Calculated properties

| formula | symmetry | system | experiment | method | remark | result |
|---|---|---|---|---|---|---|
| MoPBr | R3m, no. 160 | - | - | r2SCAN meta-GGA | - | density of states within about 0.2 eV of the Fermi level 0.167 states/eV per atom; mean Fermi velocity 3.093 10⁵ m/s |
| ordered NaAuTe0.5Se0.5(010) surface | Amm2, no. 38 | 9.3 Å film | - | DFT (PBEsol) | doubtful: it includes the strain energy of another functional's geometry | surface energy 0.13 J/m² |
| InB2N3 | - | neutral N-site vacancy in a sheet, 24-atom cell | - | HSE06@PBE | doubtful | ionization energy 4.53 eV |
| O3-NaRhO2(11-20) surface | R-3m, no. 166 | 6.2 Å film | - | DFT (PBEsol) | - | work function 3.69 eV |
| Bi2SSeTe | R3m, no. 160 | ultrathin sheet, 2 layers | - | r2SCAN meta-GGA | doubtful | ionization energy 6.01 eV |
| MgZnGeO4 | I2_12_12_1, no. 24 | neutral antisite Ge on the Zn sublattice, 28-atom cell | - | DFT (PBE) | - | mean outward shift of the defect site's first shell of neighbours 0.148 Å; largest shift of a host atom 0.337 Å |
| Heusler Ni2MnSn | Fm-3m | - | - | DFT (PBE) | - | density of states within about 0.2 eV of the Fermi level 0.649 states/eV per atom; mean Fermi velocity 4.534 10⁵ m/s; spin polarisation near the Fermi level -26.90 %; largest spin moment on one atom 3.475 μB |
| MnFe2Al | Immm, no. 71 | Pt substitutional on Fe, under +0.75% of biaxial strain in the (100) plane ({110} on the underlying cubic axes), 1 in 16 | - | DFT (PBEsol) | - | net spin moment of the cell 0.053 μB; largest spin moment on one atom 2.276 μB |
| LaIrSi3(100) surface | I4mm, no. 107 | 8.5 Å film | - | r2SCAN meta-GGA | doubtful: it includes the strain energy of another functional's geometry | surface energy 1.30 J/m² |
| monoclinic BaBiO3 | C2/m | neutral C interstitial, 30-atom cell, from the pure elements | - | DFT (PBE) | - | formation energy 0.98 eV |
| α-Zr | P63/mmc | (11-20) surface, 8.1 Å film | Zr (α (hcp), P63/mmc): mean surface energy 1.9 J/m² | DFT (PBEsol) | doubtful: it includes the strain energy of another functional's geometry | surface energy 1.96 J/m² |
| SnSi2O6 | C2, no. 5 | vanadium substitutional on Sn, 1 in 4 | - | DFT (PBEsol) | - | lattice constant a 9.250 Å; lattice constant b 4.873 Å; lattice constant c 5.634 Å; mean distance from the doped site to its 4 nearest neighbours 1.779 Å; change in volume per atom -0.098 % |
| GaAlO3 | - | Hg substitutional on Ga in a sheet, 1 in 7 | - | DFT (PBEsol) | - | lattice constant a 3.001 Å; height between the outermost atoms 4.665 Å; mean distance from the doped site to its 4 nearest neighbours 2.184 Å; change in area per atom 1.872 % |
| Sn | - | film with its surfaces parallel to the (100) planes, about 12 Å thick, with In for the outermost Sn | - | DFT (PBE) | - | mean distance to the nearest neighbour 3.026 Å; height between the outermost atoms 8.495 Å; distance from a replaced site to the nearest atom of the rest of the film 3.246 Å |
| NbAs | I4_1md, no. 109 | Ti substitutional on Nb, 1 in 18 | - | DFT (PBE) | doubtful: it includes the strain energy of another functional's geometry | substitution energy -0.41 eV |
| PbB2SnO6 | R-3 | - | - | HSE06@PBE | - | computed widest gap near the Fermi level 4.779 eV; computed gap between filled and empty levels 4.779 eV |
| SnGe2Sb2Te6 | Cm, no. 8 | Bi substitutional on Ge (site 1 of 2), 1 in 6 | - | r²SCAN+rVV10 | - | substitution energy 0.07 eV |
| Ti2CN | P4/mmm | (110) surface, 6.4 Å film | - | DFT (PBEsol) | - | work function 3.56 eV |
| ordered InP0.6As0.4(100) surface | I-4m2, no. 119 | 6.3 Å film | - | DFT (PBEsol) | - | surface energy 0.66 J/m² |
| beta-FeB(010) surface | Pnma, no. 62 | 8.8 Å film | - | PW91 | - | density of states within about 0.2 eV of the Fermi level 0.874 states/eV per atom; spin polarisation near the Fermi level -37.10 %; largest spin moment on one atom 1.802 μB |
| RbC8 | P6/mmm | - | RbC8 (Fddd): highest zone-centre phonon 1490 cm⁻¹ (4 K, Raman) | PET-MAD-S 1.6 (machine-learned potential) | without LO-TO splitting | highest zone-center phonon 1105 cm⁻¹ |
| InAl2N2P(11-20) surface | P3m1, no. 156 | 6.9 Å film | - | r2SCAN meta-GGA | - | ionization energy 5.14 eV |
| Ga2AlPAs2 | P3m1 | (11-20) surface, 7.9 Å film | - | SCAN | doubtful: it includes the strain energy of another functional's geometry | surface energy 0.81 J/m² |
| SiO2(110) surface | C222_1, no. 20 | 4.4 Å film | SiO2 (amorphous): ionisation energy 9.4 eV | DFT-LDA | - | ionization energy 8.64 eV |